DFT results

## AlSnTe3 [#162], on the lattice of AlGeTe3
rVV10 results
calculated smallest valence-to-conduction band gap at the same k-point: 0.398 eV

## MgY2HfO6 [#148]
HSEsol results
calculated smallest valence-to-conduction band gap at the same k-point: 6.148 eV
directional harmonic mean hole mass ⟨1/m_h*⟩⁻¹: 1.309 m₀
arithmetic mean of the Voigt and Reuss shear moduli: 74.70 GPa
E_VRH: 185.2 GPa
c11: 340.4 GPa
c12: 128.8 GPa

## BaGeAs2O8 [#12], -3% biaxial strain in the (001) plane, other dimensions held
DFT-PBEsol results
calculated smallest valence-to-conduction band gap at the same k-point: 3.165 eV

## Mg2GeS4 [#121]
DFT-HSE06 results
calculated smallest valence-to-conduction band gap at the same k-point: 4.310 eV

## NaLiTeO4 [#82], +1.6% uniaxial strain along [110]
DFT-r2SCAN results
calculated smallest valence-to-conduction band gap at the same k-point: 3.719 eV

## KCoTe2 [#160]
DFT (LDA) results
remark: doubtful: the gap is so narrow that the bands may be crossed or inverted
calculated smallest valence-to-conduction band gap at the same k-point: 0.518 eV

## Li2TiO3 [Imm2]
revM06 results
calculated smallest valence-to-conduction band gap at the same k-point: 6.304 eV

## LiSr2CuO4 [P4/mmm]
DFT-HSE06 results
calculated smallest valence-to-conduction band gap at the same k-point: 2.542 eV
directional harmonic mean hole mass ⟨1/m_h*⟩⁻¹: 1.004 m₀
arithmetic mean of the Voigt and Reuss shear moduli: 53.80 GPa
E_VRH: 137.0 GPa
c11: 256.5 GPa
c12: 29.96 GPa

## PbMg4Se5 [#44]
GLLB-SC results
calculated smallest valence-to-conduction band gap at the same k-point: 3.182 eV

## wakefieldite (YVO4)
DFT-HSE06 results
calculated smallest valence-to-conduction band gap at the same k-point: 4.589 eV
experimental value: band gap 3.7 eV (host lattice of activated phosphor)

## LiAsN2 [#122]
DSH results
calculated smallest valence-to-conduction band gap at the same k-point: 5.937 eV

## ScAgTe2 [#156]
TPSSh results
calculated smallest valence-to-conduction band gap at the same k-point: 1.633 eV

## MoN2 [#187]
rVV10 results
calculated smallest valence-to-conduction band gap at the same k-point: 1.182 eV

## 1T-HfSe2 [#164], -2.4% uniaxial strain along [11-20]
rev-vdW-DF2 results
calculated smallest valence-to-conduction band gap at the same k-point: 1.166 eV
experimental value: unstrained HfSe2 (1T, P-3m1): smallest direct gap 2.02 eV (reflectivity)

## Be5Pt [#216]
HSE12 results
calculated smallest valence-to-conduction band gap at the same k-point: 1.198 eV

## ordered In0.5Ga0.5N [#115], at 5 GPa
B3PW91 results
calculated smallest valence-to-conduction band gap at the same k-point: 1.844 eV
experimental value: In0.5Ga0.5N (alloy, wurtzite, P63mc): band gap 1.75 eV (film, 295 K, optical absorption)